First-principles data

* Rb3Sb2Br9 (P-3m1): HSE cell parameter a 7.986 Å, unit cell dimension c 9.749 Å [observed: a = 7.939, c = 9.718 Å (diffraction)]
* delta-molybdenum mononitride (P6_3mc): vdW-DF-cx cell parameter a 5.697 Å, unit cell dimension c 5.639 Å [observed: a = 5.725, c = 5.608 Å (hexagonal, N superlattice)]
* K2Mo3O10 (potassium trimolybdate) (C2/c): revPBE+D3 cell parameter a 14.216 Å, unit-cell parameter b 8.060 Å, unit cell dimension c 8.879 Å, unit cell parameter beta 99.32 degrees
* GdNi (Cmcm): r²SCAN+D4 cell parameter a 3.755 Å, unit-cell parameter b 10.307 Å, unit cell dimension c 4.162 Å [observed: a = 3.778, b = 10.334, c = 4.238 Å (295 K, on the paper's own axes)]
* CaFe4Sb12 (Im-3): r²SCAN+D3 cell parameter a 9.133 Å [observed: a = 9.159 Å (polycrystal, powder X-ray diffraction)]
* Cs2CO3 (cesium carbonate) (P2_1/c): SCAN cell parameter a 6.111 Å, unit-cell parameter b 10.170 Å, unit cell dimension c 8.155 Å, unit cell parameter beta 97.33 degrees
* B2 TiCo (Pm-3m): GGA-PBEsol cell parameter a 2.940 Å [observed: a = 2.996 Å (CsCl type (B2))]
* GdPd (Cmcm): GGA-PBE cell parameter a 3.811 Å, unit-cell parameter b 10.757 Å, unit cell dimension c 4.557 Å [observed: a = 3.736, b = 10.55, c = 4.548 Å (diffraction, on the paper's own axes)]
* CaF2-type cobalt disilicide: optB88-vdW cell parameter a 5.371 Å [observed: a = 5.35 Å (C1)]
* antifluorite sodium telluride: r²SCAN cell parameter a 7.279 Å [observed: a = 7.32 Å (CaF2 type)]
* A15 triniobium aluminide (Pm-3n): OFR2 cell parameter a 5.167 Å [observed: a = 5.187 Å (experimental column of Table I)]
* Heusler Pd2HfAl (Fm-3m): BLYP cell parameter a 6.520 Å [observed: a = 6.373 Å (polycrystal, powder X-ray diffraction)]
* montebrasite (LiAl(PO4)(OH)): r²SCANh cell parameter a 5.021 Å, unit-cell parameter b 5.177 Å, unit cell dimension c 7.022 Å, angle between the b and c axes 106.55 degrees, unit cell parameter beta 109.37 degrees, unit-cell parameter γ 97.88 degrees [observed: a = 5.18, b = 7.15, c = 5.04 Å (triclinic montebrasite, structure determination from earlier work, on the paper's own axes)]
* C40 vanadium disilicide: MS2 cell parameter a 4.535 Å, unit cell dimension c 6.312 Å [observed: a = 4.562 Å (hexagonal)]
* BiCdO2Cl (P2_1/m): MS2 cell parameter a 6.105 Å, unit-cell parameter b 4.170 Å, unit cell dimension c 7.559 Å, unit cell parameter beta 99.93 degrees [observed: a = 7.588, b = 4.14, c = 6.059 Å (293 K, powder X-ray diffraction, on the paper's own axes)]
* Ca4GdO(BO3)3 (GdCOB) (Cm): HSEsol cell parameter a 8.022 Å, unit-cell parameter b 15.877 Å, unit cell dimension c 3.525 Å, unit cell parameter beta 101.30 degrees [observed: a = 8.105, b = 16.032, c = 3.56 Å (295 K, powder XRD, on the paper's own axes)]